DFT results

Within DFT-r2SCAN, Zr$_2$Nb$_2$C$_3$O (R-3m, No. 166) is found to have a density of 7.32 g/cm³, an energy above competing phases of 104 meV/atom, a cohesive energy of 7.53 eV/atom and a states at Fermi level of 0.27 per eV per atom.

Fe$_2$Ni (103) (I4/mmm, No. 139) was studied in DFT-r2SCAN, where its surface energy equals 2.13 J/m².

Within r2SCAN+rVV10, InSb$_3$Te$_6$ (P2$_1$/m, No. 11) is found to have a density of 6.06 g/cm³, an energy above competing phases of 72 meV/atom and a cohesive energy of 2.73 eV/atom.

YSbO4 (P2/c) was studied in DFT-r2SCAN, where its shear modulus equals 71 GPa and its Young's modulus equals 177 GPa.

Within r2SCAN, of the electrons alone, at long wavelengths, ScAl$_{14}$N$_{15}$ (Cmc2$_1$, No. 36) is found to have a birefringence of 0.047 and a refractive index of 2.091.

Hf$_5$TaC$_6$ (C2/m, No. 12) was studied in DFT-r2SCAN, where its bulk modulus equals 262 GPa.

Ti$_3$InO (Cmcm, No. 63) was studied in DFT-r2SCAN, where its density equals 6.13 g/cm³, its energy above competing phases equals 26 meV/atom, its cohesive energy equals 5.13 eV/atom and its states at Fermi level equals 0.53 per eV per atom.

Within an index that was given by hand, Ba3GaS4Cl (Pnma) (gap: HSE06, wavelength: 193, period: 100, width: 30, height: 150) (remark: a lower bound, with an index that was given by hand) is found to have a wire-grid extinction ratio at 193 nm of 64.4 dB.

Within DFT-HSE06, Ba$_3$CeRuO$_6$ (R-3c, No. 167) is found to have a highest vibration at Γ, without the longitudinal shift, in HSE06 of 555 cm⁻¹, a strength of the strongest infrared line in HSE06 of 2007 km/mol per formula unit, a strength per volume of all the infrared lines in HSE06 of 43.37 km/mol per Å³, a share of the strongest infrared line in the strength of all, in HSE06 of 26 % and a frequency of the strongest infrared line in HSE06 of 344 cm⁻¹.

LiCu$_6$In$_3$Hf$_2$O$_{12}$ (P-31m, No. 162) (temperature: 300, grain: 50) was studied in Boltzmann equation in r2SCAN, where its mean lattice thermal conductivity at 300 K by the Boltzmann equation in r2SCAN equals 2.23 W/(m K), its lattice thermal conductivity in its worst direction at 300 K by the Boltzmann equation in r2SCAN equals 2.22 W/(m K), its ratio of the best direction's lattice thermal conductivity to the worst's at 300 K by the Boltzmann equation in r2SCAN equals 1.01, its mean width of the phonons, as a share of their frequency, at 300 K by the Boltzmann equation in r2SCAN equals 7.36 % and its mean lattice thermal conductivity in grains of 50 nm at 300 K by the Boltzmann equation in r2SCAN equals 1.68 W/(m K).

Within an optimally tuned hybrid (PBE-based, with a spin-orbit correction), chalcopyrite BeSiAs$_2$ (I-42d, No. 122) is found to have a calculated excess of the least direct gap over the band gap, by the optimally tuned hybrid of 0.01 eV.

sulvanite-type Cu3TaS4 (P-43m) (temperature: 300) was studied in DFT-HSE06, where its lattice thermal conductivity in its best direction at 300 K by the Boltzmann equation in HSE06 equals 4.80 W/(m K), its mean lattice thermal conductivity with one isotope of each element at 300 K by the Boltzmann equation in HSE06 equals 4.83 W/(m K), its share of the heat-carrying phonons' scattering that is by four-phonon collisions at 300 K by the Boltzmann equation in HSE06 equals 15.2 %, its free path beyond which half of the heat is carried at 300 K by the Boltzmann equation in HSE06 equals 128.1 nm, its lattice thermal conductivity along a at 300 K by the Boltzmann equation in HSE06 equals 4.80 W/(m K) and its lattice thermal conductivity along b at 300 K by the Boltzmann equation in HSE06 equals 4.80 W/(m K).

Within r2SCAN, with independent particles, Pb$_2$LaCu$_3$O$_7$ (Pmmm, No. 47) (gap: HSE06) is found to have a thickness for an optical density of 3 at 193 nm of 74 nm, a film's refractive index n at 193 nm of 1.92 and a film's extinction coefficient k at 193 nm of 1.43.

Rb$_2$Mo$_2$O$_7$ (P-3m1, No. 164) was studied in DFT-r2SCAN, where its formation energy equals -2.18 eV per atom.

Within rev-vdW-DF2, Al(NH$_3$)Br$_3$ (R3m, No. 160) is found to have a volume of 20.4 Å³ per atom.

Within r2SCAN+rVV10, Cu$_3$PSe$_2$S$_2$ (Pmn2$_1$, No. 31) is found to have a shear modulus of 34 GPa and a Young's modulus of 90 GPa.

YSiS (P3m1, No. 156) (wavelength: 633, thickness: 10) was studied in DFT-r2SCAN, where its contrast of the reflectance between polarisations at 633 nm equals 11 points and its redness a* less yellowness b* equals 40.

Within HSE06 with spin-orbit coupling, PtSnSe (Pca2$_1$, No. 29) is found to have an excess of the least direct gap over the band gap by HSE06 with spin-orbit coupling of 0.20 eV and a narrowing of HSE06's band gap by spin-orbit coupling of -0.02 eV.

Within DFT-PBEsol, IrZn$_5$ (P3m1, No. 156) is found to have a density of 10.31 g/cm³, an energy above competing phases of 17 meV/atom and a states at Fermi level of 0.31 per eV per atom.

Within r2SCAN+U, FeAlTiO$_5$ (Cmc2$_1$, No. 36) is found to have a free path beyond which half of the heat is carried at 300 K by the Boltzmann equation in r2SCAN+U of 86.2 nm, a share of the heat-carrying phonons' scattering that is by four-phonon collisions at 300 K by the Boltzmann equation in r2SCAN+U of 7.2 % and a ratio of the lattice thermal conductivity to the linear expansion at 300 K in r2SCAN+U of 1.92 MW/m.

In$_2$Te$_3$Se$_2$ (Cm, No. 8) was studied in MPB, on r2SCAN+rVV10 with the gap of HSE06, where its least pitch of two waveguides at 1550 nm equals 961 nm.

Within r2SCAN's bands fitted to HSE06's (with spin-orbit coupling), HgCd3Sb3As2P3 (P21) is found to have a band gap of the bands used, in HSE06 with spin-orbit coupling of 1.30 eV.

Within r2SCAN+rVV10, spinel CdIn$_2$Se$_4$ is found to have a density of 5.92 g/cm³ and a cohesive energy of 3.20 eV/atom. Experimentally, CdIn2Se4 (tetragonal pseudocubic, P-42m) has a density of 5.54 g/cm³.

Within DFT-HSE06, GeO2 (P-31m) is found to have a calculated least direct gap of 3.13 eV. When GeO2 (rutile, P42/mnm) is measured, the band gap is 4.68 eV (10 K, optical absorption).

Within DFT-r2SCAN, Pd$_2$PtHgIn$_2$ (Pmc2$_1$, No. 26) is found to have a magnetic moment of 0.00 μB per atom.

Within DFT-r2SCAN, Be2GeO4 (R-3) (temperature: 300) is found to have a lattice thermal conductivity in its best direction at 300 K by the Boltzmann equation in r2SCAN of 42.64 W/(m K), a mean lattice thermal conductivity with one isotope of each element at 300 K by the Boltzmann equation in r2SCAN of 34.32 W/(m K), a share of the heat-carrying phonons' scattering that is by four-phonon collisions at 300 K by the Boltzmann equation in r2SCAN of 2.9 %, a free path beyond which half of the heat is carried at 300 K by the Boltzmann equation in r2SCAN of 237.5 nm, a lattice thermal conductivity along a at 300 K by the Boltzmann equation in r2SCAN of 27.54 W/(m K) and a lattice thermal conductivity along b at 300 K by the Boltzmann equation in r2SCAN of 27.54 W/(m K).

Within Boltzmann equation in r2SCAN+rVV10, ordered K$_{0.5}$Na$_{0.5}$In$_{0.25}$Al$_{0.75}$BiSb$_3$ (Pm, No. 6) (temperature: 300) is found to have a mean lattice thermal conductivity at 300 K by the Boltzmann equation in r2SCAN of 0.86 W/(m K), a lattice thermal conductivity in its worst direction at 300 K by the Boltzmann equation in r2SCAN of 0.43 W/(m K), a ratio of the best direction's lattice thermal conductivity to the worst's at 300 K by the Boltzmann equation in r2SCAN of 3.95, a mean width of the phonons, as a share of their frequency, at 300 K by the Boltzmann equation in r2SCAN of 2.94 % and a share of the lattice thermal conductivity that is tunnelling between modes at 300 K by the Boltzmann equation in r2SCAN of 10.72 %.

Within r2SCAN+rVV10, KSi3As3 (Cmc21) is found to have a bulk modulus of 31 GPa.

NaSrAu$_2$Sb$_2$ (P-3m1, No. 164) was studied in DFT-r2SCAN, where its magnetic moment equals 0.00 μB per atom.

LaCu7O12 (Im-3) was studied in r2SCAN+U, where its magnetic moment equals 0.00 μB per atom.

Within DFT-HSE06, Cu3Hg2Ga3Si4Te16 (P-4) is found to have a formation energy of -0.25 eV per atom.

Within DFT-r2SCAN, PtAuInBi (P3m1, No. 156) is found to have a shear modulus of 25 GPa and a Young's modulus of 70 GPa.